Calculated properties

a-InGaZnO (In:Ga:Zn = 3:1:2), O atom (bonded to 2 In and 1 Ga; to 3 In and 1 Ga without the defect; 1.92 Å from the defect) at an O vacancy (charge +2; the missing O was bonded to 2 In, 1 Ga and 1 Zn; nearest metals In at 2.1 Å, In at 2.3 Å, Ga at 2.4 Å, Zn at 2.9 Å and Ga at 3.3 Å) / HSE06 on r2SCAN geometries (remark: such values missed their lab check; a learned potential made the glass; includes a lasting rearrangement of the glass) / ¹⁷O C_Q 4.28 MHz
low-density a-InGaZnO<sub>4</sub> (ρ = 5.24 g/cm³), O atom (bonded to 2 In, 1 Ga and 1 Zn; 2.90 Å from the defect) at an O vacancy holding two H (charge +2; as one H on metal and a hydroxyl; the missing O was bonded to 2 In and 2 Zn; nearest metals In at 2.0 Å, In at 2.2 Å, Zn at 2.2 Å, Zn at 2.3 Å and Ga at 3.4 Å) / DFT-r2SCAN (remark: not checked against measurements; a learned potential made the glass; without the cell's charged background, about 0.2 eV higher per unit of positive charge; with the core hole its sign may differ) / initial-state contribution to the O 1s binding energy shift from the average over O atoms in the defect-free film 0.54 eV / change in the atom's initial-state O 1s binding energy on introducing the defect 0.33 eV
SiO<sub>2</sub>/4H-SiC(11-20) system with nitrogen incorporation, O atom (bonded to 2 Si at 1.62 Å with an angle of 132°; 5.5 Å into the amorphous SiO2 from the interface) in a stack / HSE06 ΔSCF (remark: atoms' shifts narrowly missed their lab check; one small model of the interface) / O 1s XPS peak shift towards higher binding energy from the average position inside the amorphous SiO<sub>2</sub> 0.04 eV
bare Mo(110), S atom (in CH3S; bonded to C, and to 3 Mo of the surface) of reacted MeSH (split into CH3S (on Mo) and H (on Mo)), coverage 0.89 per nm² / r2SCAN+rVV10 (remark: other products may be lower) / S-C bond distance 1.83 Å / closest S–Mo contact distance to the surface 2.41 Å / d<sub>max</sub>(S–Mo) to the surface 2.46 Å / z coordinate relative to the highest non-hydrogen atom of the slab without adsorbate 1.8 Å
a-InGaZnO (In:Ga:Zn = 1:1:2), O atom (neighbours Ga at 1.87 Å (which has 4 O), Zn at 1.95 Å (4 O), Zn at 2.06 Å (4 O), Zn at 2.31 Å (4 O); 2.41 Å from the defect) at interstitial H (charge 0; as H on metal; nearest metals Zn at 1.7 Å, In at 2.2 Å, Zn at 2.4 Å, Zn at 2.6 Å and Zn at 3.2 Å) / HSE06 on r2SCAN geometries (remark: a learned potential made the glass; the structure isn't a minimum in HSE06; this form is never the stable one in HSE06) / integrated s spin density within the atom's PAW sphere 0.006 electrons / α minus β p-electron population in the atom's PAW sphere 0.114 electrons
fragmentation of surface-bound SiH<sub>3</sub>SiHSiH<sub>3</sub> into surface-bound SiH<sub>3</sub>SiH and SiH<sub>3</sub> on the silicon-terminated (10-11) face of MoSi<sub>2</sub> in its hexagonal form / harmonic transition-state theory on r2SCAN+rVV10//rev-vdW-DF2 (remark: the same calculation in rev-vdW-DF2 missed its lab check on barriers; the surface itself rearranges; a lower path, on which other bonds change too, may exist; the barrier may be far too high, as the path may not begin at the reactant's lowest pose) / log10 of the reverse rate coefficient in s⁻¹ per surface site at 300 °C, for unit coverages of the reacting species -1.7
the gas-phase dissociative electron attachment e⁻ + Ru(PF3)3 → Ru(PF3)2⁻ + PF3 / r2SCAN-D4//ωB97X-D3(BJ) (remark: not checked against measurements; a ground state's spin is unsure) / thermochemical threshold E<sub>th</sub>(0 K) -0.15 eV
Ru(0001) (clean surface), triethylaluminium adsorbed, 1.01 nm² supercell, gas pressure 10 Pa / transition-state theory on rev-vdW-DF2//r2SCAN+rVV10 (remark: this method missed its lab check on desorption) / log10(equilibrium coverage) of the molecularly adsorbed species at 250 °C, as a fraction of sites and with reactions neglected 0.0
the gas-phase dissociative electron attachment e⁻ + RhMeCl → RhCl⁻ + CH3 / PBE0-D3(BJ)//ωB97X-D3(BJ) (remark: not checked against measurements) / thermochemical threshold E<sub>th</sub>(0 K) 0.63 eV
bulk Ga<sub>2</sub>O<sub>3</sub> crystal (C2/m), etch reaction 1/2 Ga2O3(s) + 3 Hacnac(g) → Ga(acnac)3(g) + 1.5 H2O(g) (acnac = 4-iminopent-2-en-2-olate) / HSE06-D3(BJ)//r2SCAN+rVV10 (remark: only r2SCAN+rVV10 has a lab check's verdict) / net reaction energy per atom removed 0.48 eV
single-layer GaSe topped by a parallel PtSe<sub>2</sub> monolayer that slides to take the stacking sequence from AbbA BcA to AbbA CaB, stacking listed bottom to top, anions in uppercase, layers strained to a common in-plane lattice constant / HSE06-D3(BJ) on r2SCAN+rVV10 geometries (remark: not checked against measurements) / electrostatic potential step change (top − bottom, in vacuum) 97.4 mV / half the magnitude of the change in 2D out-of-plane polarization on switching 0.431 pC/m
gaseous P2⁻, doublet, anion of: diphosphorus / ωB97X-D3(BJ) / interatomic distance d(P-P) 1.949 Å
α-AlF<sub>3</sub>(01-12) at the pentacoordinated surface site, reaction AlI* + F* + HI(g) → AlI2* + HF(g) at a top Al atom (originally bonded to 5 F), lateral cell area of 1.92 nm² / ωB97M-V//r2SCAN+rVV10 (remark: not checked against measurements; a state may be metastable) / reaction energy for uptake of the ligand 1.19 eV
single interstitial W atom in a-TiSi, inserted into the largest voids, then relaxed, average over sites / DFT-r2SCAN (remark: a learned potential made the glass) / Bader partial charge of tungsten at the transition state of the lowest-activation-energy hop -0.47 e / volume of the Bader basin of W at the easiest hop's saddle 19.5 Å3 / atomic magnetic moment of W at the saddle of the minimum-barrier hop 0.0 Bohr magnetons / minimum W–neighbour separation at the saddle point of the most facile hop 2.45 Å
CdCu<sub>2</sub> Laves phase (P6<sub>3</sub>/mmc, hexagonal), geometry optimized at the r²SCAN level / LAK + Boltzmann transport with a constant mean free path (remark: the same calculation in r2SCAN missed its lab check) / ordinary R<sub>H</sub> at 295 K (H ∥ a, low-field limit, negative if electron-like) -0.656 ×10⁻¹⁰ m³/C / low-field ordinary Hall coeff. (295 K, B ∥ c, n-type negative) -0.672 ×10⁻¹⁰ m³/C / directionally averaged low-field Hall coefficient R<sub>0</sub> at T = 295 K -0.661 ×10⁻¹⁰ m³/C
SiO<sub>2</sub>/Si(110) (model 2), Si atom (bonded to 4 O at 1.53 to 1.69 Å; 1.5 Å from the defect's centre; 3.0 Å into the amorphous SiO2 from the interface) at an O dangling bond (backed by one Si) (charge -1; 3.6 Å into the amorphous SiO2 from the interface) in a stack / r2SCAN ΔSCF on HSE06 geometries (remark: atoms' shifts narrowly missed their lab check; one small model of the interface; the frozen core made Si's shifts 12% too large in test molecules) / Si 2p core-level shift relative to the same atom in the defect-free structure -2.45 eV
C<sub>2</sub>H<sub>4</sub>N<sub>3</sub>⁺(aq), singlet, protonated at ring N ×2; ligand, in any protonation state: 1,2,4-triazole / B3LYP-D4/C-PCM with 12 explicit outer waters / average number of hydrogen bonds donated to outer-sphere water molecules 2 / average number of HBs accepted from the outer solvating waters 1
bare W(110), surface W atom (bonded to H and 10 W, and to C of the adsorbate; level with the adsorbate-free surface's top heavy atom; one of 3 alike) beside reacted AlMe3 (split into CH3Al (on W) and 2 × CH3 (on W)), coverage 0.88 per nm² / r2SCAN ΔSCF on r2SCAN+rVV10 geometries (remark: its lab check passed, but had no case like this; other products may be lower) / binding energy E<sub>b</sub> of the tungsten 4f7/2 level with respect to the Fermi energy after calibration to one experimental line 31.23 eV / W 4f7/2 binding energy shift relative to the substrate peak -0.16 eV / initial-state contribution to the W 4f7/2 core-level shift relative to the substrate peak 0.02 eV / W 4f7/2 XPS shift due to final-state effects, measured from the substrate's own peak -0.18 eV
fully strained (unrelaxed in-plane) epitaxial Ti layer on Os(0001) / rev-vdW-DF2 (remark: the same calculation in r2SCAN+rVV10 missed its lab check on wetting) / incremental formation energy per atom of layer 1 vs. unstrained bulk metal (negative values indicate wetting) -0.48 eV / layer-resolved formation energy per atom, ML 2, relative to unstrained bulk metal 0.02 eV / layer-resolved formation energy per atom, ML 3, relative to unstrained bulk metal 0.14 eV / change in surface energy on adding the first monolayer, relative to the bulk metal -1.19 J/m2 / mean adatom binding energy in the first ML, gas-phase atom reference (positive = bound) 5.87 eV / energy per atom for the first ML to go subsurface, under the outermost substrate layer -0.24 eV
wurtzite GaN, point defect Ga<sub>N</sub>, spin-polarized, total moment 1 μB at charge state +3 and 2 μB at charge state +2, not the lowest-energy structure but a metastable one at charge state +2 / DFT-r2SCAN (remark: one charge is never the lowest (negative U); a lower electronic state was found; one vibration describes it poorly; such values missed their lab check) / Huang–Rhys factor in charge state +3, starting from the geometry of charge state +2 24 / effective vibrational quantum ħΩ at charge +3 along the generalized coordinate Q between charge states +3 and +2 20 meV / Huang–Rhys factor in charge state +2, starting from the geometry of charge state +3 67 / effective vibrational quantum ħΩ at charge +2 along the generalized coordinate Q between charge states +3 and +2 20 meV / emission bandwidth at 0 K for electron capture by a center of charge +3 0.34 eV
α-PbO<sub>2</sub>-structured TiO<sub>2</sub> with 2 Sc replacing Ti and 1 vacant O site for every 12 formula units, lowest-energy configuration found, zero stress / r2SCAN+rVV10 (remark: this method missed its lab check; the rutile cell can't hold a distortion that may lower it; these methods wrongly put other TiO2 phases below rutile; the α-PbO2-type cell's phonons weren't tested) / energy with the rutile phase taken as zero -30.2 meV per formula unit
SnRhLa (P-62m, hexagonal) / DFT-r2SCAN / lattice parameter a 7.515 Å / length of lattice vector c 4.240 Å; vs measured: a = 7.487, c = 4.222 Å (powder X-ray diffraction)
tetragonal (P42/nmc) ZrO2 with Ti on 6.25% of the cation sites, clamped to the polar phase's (111) plane at 0% biaxial strain, in its own lowest orientation, one quasi-random Zr30Ti2O64 cell / DFT-r2SCAN (remark: not checked against measurements) / theoretical energy gap (counting any defect levels) 3.87 eV
loss of one ligand from Pt(acac)2* to give Pt(acac)* + acac* on Pt(111), acac: acetylacetonate / optB88-vdW//rev-vdW-DF2 (remark: the same calculation in rev-vdW-DF2 missed its lab check; DFT didn't follow the whole path; the saddle is mainly another motion than the bond's breaking) / reaction barrier measured from the adsorbed reactant 1.06 eV / energy of the activated complex relative to the reactant in the gas phase -1.56 eV
CuAu-I ordered InGaAs2 (P-4m2), vacancy of Ga, In and Ga in alternate (001) planes (the real alloy is mostly random), charge -3, atom: In with 4 As at 2.59 to 2.66 Å, 4.1 Å from the defect / PBEsol ΔSCF on r2SCAN geometries (remark: such values missed their lab check, which had only other elements; one k-point can split like atoms by about 0.3 eV) / ΔE<sub>B</sub>(In 3d) relative to the perfect crystal -0.70 eV
fluorine-passivated Si(100)-2×1 surface with a single F on every dimer atom, C atom (in CH3; bonded to 3 H, and to Si of the surface) of reacted GaMe3 (split into C2H6Ga (on Si) and CH3 (on Si)), θ = 0.85 nm⁻² / r2SCAN+rVV10 (remark: other products may be lower) / C-H bond distance 1.09 Å / adsorbate–substrate bond distance d(C–Si) 1.89 Å / z coordinate relative to the highest non-hydrogen atom of the slab without adsorbate -0.4 Å
wurtzite GaN co-doped with Mg (8.33% of cation sites) and Nb (4.17% of cation sites), stress-free, Ga<sub>42</sub>Mg<sub>4</sub>Nb<sub>2</sub>N<sub>48</sub> SQS supercell, one configuration / r2SCAN+rVV10 / mean Z*<sub>⊥</sub>(Ga), perpendicular to c 2.66 e / mean BEC of Ga along c 2.79 e / mean Z*<sub>⊥</sub>(Mg), perpendicular to c 1.90 e / mean BEC of Mg along c 2.00 e / mean Z*<sub>⊥</sub>(Nb), perpendicular to c 3.77 e / mean BEC of Nb along c 4.42 e
Al solute in the Σ19 (331)/[1-10] symmetrical tilt grain boundary of fcc Cu, solute coverage of one atom per 1.11 nm² / DFT-r2SCAN (remark: only its sign was checked against measurements) / ΔW<sub>sep</sub> per solute atom (Rice-Wang), solute at the most stable site of either fracture surface, negative for embrittlement -0.04 eV / segregation-induced change in ideal work of fracture per unit area, solute at its most stable site on either fracture surface -0.01 J/m2
NH<sub>2</sub>/NH-terminated amorphous Si<sub>3</sub>N<sub>4</sub> (4.3 NH<sub>2</sub>/nm², 4.3 NH/nm²), reaction N-H* + Hf(NMe2)4 → N-Hf(NMe2)3* + HNMe2 (Hf(NMe2)4 = tetrakis(dimethylamido)hafnium) at a full inhibitor layer of 1,2,4-triazole (bound by triazole + NH2* → C2H2N3* + NH3; 3.4 per nm²), less one molecule per cell,, 1.16 nm² supercell, gas pressure 10 Pa / transition-state theory on HSE06-D3(BJ)//r2SCAN+rVV10 (remark: not checked against measurements; its edge-sharing tetrahedra may be unusually reactive; one patch of a glass that a learned potential made; the slab has a lower form; with estimated vibrations) / Arrhenius activation energy of the reaction from the adsorbed state at 250 °C 1.07 eV / log k (base 10, k in s⁻¹) for the surface reaction from the adsorbed state at 250 °C 2.8 / log10 of the backward rate constant (s⁻¹) at 250 °C 13.0 / log10 of the reaction probability per impingement at T = 250 °C -9.1
Y-substituted polar orthorhombic ZrO<sub>2</sub> with Y on 6.25% of cation sites and 1.56% of the O sites vacant to compensate it, (111) film, +2% biaxial strain, one Zr<sub>30</sub>Y<sub>2</sub>O<sub>63</sub> SQS, lowest-barrier unconstrained switching path found, 32 f.u. / DFT (LDA) (remark: not checked against measurements) / barrier height for polarization switching 12.0 meV per formula unit
acid dissociation [Si(C<sub>4</sub>H<sub>5</sub>O<sub>6</sub>)(OH)<sub>3</sub>] ⇌ [Si(C<sub>4</sub>H<sub>4</sub>O<sub>6</sub>)(OH)<sub>3</sub>]⁻ + H⁺ in water, ligand, in any protonation state: L-tartrate / ωB97M-V/SMD//B3LYP-D4 with 12 explicit outer waters (remark: this method missed its lab check; the method's mean absolute error on like measurements is 1.6 log units) / acid ionization constant (pK_a) at 25 °C 3.4 / Δ<sub>r</sub>G° at 25 °C 19.5 kJ mol⁻¹
reaction of GeH<sub>3</sub>-H with F⁻ in water that breaks the Ge–H bond, 1 M etchant, +3 explicit H2O, direct reaction, no adduct formed / B3LYP-D4/C-PCM (remark: this method missed its lab check; ωB97M-V's barriers for Ge and SiGe are far above those from measured etch rates) / Gibbs free energy increase at 25 °C between the two points that define the ωB97M-V barrier 169.4 kJ mol⁻¹